Compound  Symmetry  System  Theory  Remark  Result  experimental value
monoclinic yttrium niobium oxide (YNbO4)  P21, no. 4  (100) slab, d_slab = 10.4 Å  PBE  -  electron affinity 3.92 eV  -
metacinnabar (HgS)  -  (110) slab, d_slab = 10.4 Å  PW91  -  electron affinity 5.03 eV  -
monoclinic ordered W0.5Mo0.5Se2  C2/m, no. 12  2D sheet, 1-layer slab  PBEsol  -  ionization energy 5.26 eV  -
trigonal MoRu2Ir2Al4 intermetallic  P3m1, no. 156  neutral Ru on the Ir site (next to 7 Al and 1 Ru), 36-atom supercell, referenced to the pure elements  PET-MAD-S 1.6 (machine-learned potential)  -  E_form 1.27 eV  -
trigonal platinum sulfide (PtS2)  P-3m1, no. 164  2D sheet, number of layers: 3  HSE03  -  calculated Eg 0.94 eV  PtS2 (1T layered, P-3m1): band gap 1.03 eV (few layers, film, 3.8 nm, 77 K, STS)
ReNCl4  I4  O substituting for N, 1 in 4  r²SCAN  -  calculated widest band gap in the vicinity of the Fermi level 0.738 eV; calculated ε(lowest unoccupied) − ε(highest occupied) 0.134 eV  -
NbW2  I4/mmm  (100) surface, 8.0 Å film  PET-OMAD-S (machine-learned potential)  -  surface energy 3.67 J/m2  -
LiNiO2  I41/amd  -  PBE  -  mean atomic volume 8.4 Å³ per atom  -
tetragonal ordered Hf0.5Ti0.5C  P4/mmm, no. 123  (110) slab, d_slab = 8.9 Å  MACE-MPA-0 (machine-learned potential)  -  surface energy 2.01 J/m2  -
rhombohedral Cd3MgS2Te2  R3m, no. 160  -  PET-OMAD-S (machine-learned potential)  -  elastic stiffness c44 12.35 GPa; Voigt-Reuss-Hill Poisson ratio ν_VRH 0.360; polycrystalline longitudinal sound velocity 3.670 km s⁻¹; polycrystalline shear wave velocity 1.718 km s⁻¹; ΘD (elastic) 187.8 K  -
rock-salt ZrC  -  -  PBE  -  unit-cell edge length a 4.710 Å; crystal density 6.564 g/cm^3; nearest-neighbor distance averaged over all atoms 2.355 Å; shortest nearest-neighbor distance 2.355 Å  a = 4.693 Å (fcc), density 6.5 g/cm³ (rocksalt, 298 K)
orthorhombic CoAg2Cu intermetallic  Ama2, no. 40  -  SevenNet-l3i5 (machine-learned potential)  -  mean atomic volume 14.9 Å³ per atom  -
rhombohedral NbTaLiNaO6  R3, no. 146  neutral native O interstitial, 40-atom supercell, referenced to the pure elements  optB88-vdW  doubtful: it includes the strain energy of another functional's geometry  E_form 1.08 eV  -
Ru3Rh  P-6m2  neutral Ru-on-Rh antisite, 36-atom cell  r²SCAN  -  mean radial shift ⟨Δr⟩ of the defect's first neighbours (negative if inward) -0.013 Å; maximum change in position of a host atom 0.015 Å  -
PbGe2Si3C3Sn3  Cm  -  PBE  doubtful: the cell and its end members may not have kept one structure  energy relative to the composition-weighted average of GeSiCSn and PbSiCSn in their Cm forms 36.97 meV atom⁻¹  -
aluminum nitride (AlN)  -  (11-20) slab, d_slab = 4.7 Å  PBE  -  ionization energy 5.36 eV  AlN (P63mc): ionisation energy 9.5 eV (air-exposed epitaxial film, unchanged after sputter and anneal, synchrotron ARUPS)
Nb2CP MAX phase  -  substitutional N on the C site, substitution level 1/8  SevenNet-l3i5 (machine-learned potential)  -  ΔE_sub -0.75 eV  -
hexagonal magnesium zinc oxide (MgZn2O3)  P63mc, no. 186  neutral Zn on the Mg site, cell size N_atoms = 48  B3LYP  -  calculated widest band gap in the vicinity of the Fermi level 3.466 eV; calculated ε(lowest unoccupied) − ε(highest occupied) 3.466 eV  MgZn2O3 (alloy, P63mc): band gap 3.99 eV (film, optical transmission)
triclinic hafnium titanium nitride (Hf2Ti5N7)  P-1, no. 2  neutral vacant N site (site 4 of 4), 28-atom supercell, referenced to the pure elements  r²SCAN  -  E_form 3.35 eV  -
Ga3AlAs4  Pm  neutral As vacancy (site 2 of 4), 32-atom cell  WC  doubtful  net spin magnetic moment per cell 0.483 Bohr magnetons; maximum local spin moment 0.081 Bohr magnetons  -
TiAl  P-6m2  (11-20) surface, 4.3 Å film  PBE  -  work function φ 3.86 eV  -
monoclinic GeSi2N4  Cc, no. 9  substitutional C on the N site (site 4 of 4), substitution level 1/16  MACE-MPA-0+D3(BJ) (machine-learned potential)  -  ΔE_sub 2.52 eV  -
monoclinic AlGa3In2Sb4As2  Cm, no. 8  -  r2SCAN+D4  doubtful: it includes the strain energy of another functional's geometry  formation energy per atom -0.23 eV atom⁻¹  -
ε-InSe  P-6m2, no. 187  neutral vacant Se site (site 1 of 2), cell size N_atoms = 32  PBE0@PBE  -  calculated widest band gap in the vicinity of the Fermi level 1.381 eV; calculated ε(lowest unoccupied) − ε(highest occupied) 1.381 eV  undoped InSe (P-6m2): band gap 1.31 eV (4 K, near-band-edge photoluminescence peak)
tetragonal ordered Mg0.5Zn0.5O  P-4m2, no. 115  substitutional Ag on the Mg site, substitution level 1/8  PET-OMat-S (machine-learned potential)  -  ΔE_sub 6.09 eV  -
In3AsSb2  P-3m1  neutral As-on-In antisite (next to 6 Sb), 24-atom cell, from the pure elements  PET-OMAD-S (machine-learned potential)  -  E_form 0.19 eV  -
tetragonal RbK2CsI2Br2  I-4m2, no. 119  -  PET-OMat-S+D3(BJ) (machine-learned potential)  -  VRH shear modulus G 5.78 GPa; isotropic Young's modulus in the Voigt–Reuss–Hill (VRH) scheme 14.96 GPa; max. Γ phonon freq. (computed cell) 131.1 cm-1; energy relative to the composition-weighted average of CsRb3I2Br2 and CsK3I2Br2 in their I4/mmm forms -2.143 meV atom⁻¹; Voigt-Reuss-Hill Poisson ratio ν_VRH 0.294; polycrystalline longitudinal sound velocity 2.461 km s⁻¹  -
orthorhombic Si4C3Ge  Amm2, no. 38  substitutional P on the Ge site, substitution level 1/4  r²SCAN  -  N(E) within ~0.4 eV of EF 0.082 states/eV per atom  -
monoclinic Te2Se  C2, no. 5  -  LDA  -  calculated Eg 0.29 eV  -
trigonal gallium scandium aluminum nitride (Ga3ScAl2N6)  P31m, no. 157  -  PBE  -  unit-cell edge length a 5.630 Å; lattice parameter c 5.157 Å; crystal density 4.599 g/cm^3; nearest-neighbor distance averaged over all atoms 1.944 Å; shortest nearest-neighbor distance 1.894 Å  -
hexagonal ThAg2 intermetallic  P6/mmm, no. 191  (11-20) slab, d_slab = 12.0 Å  r2SCAN+SOC  -  N(E) within ~0.2 eV of EF 0.892 states/eV per atom  -
rhombohedral potassium rubidium gold antimonide (KRb2Au3Sb2)  R-3m, no. 166  -  PBEsol  -  unit-cell edge length a 6.336 Å; lattice parameter c 21.76 Å  -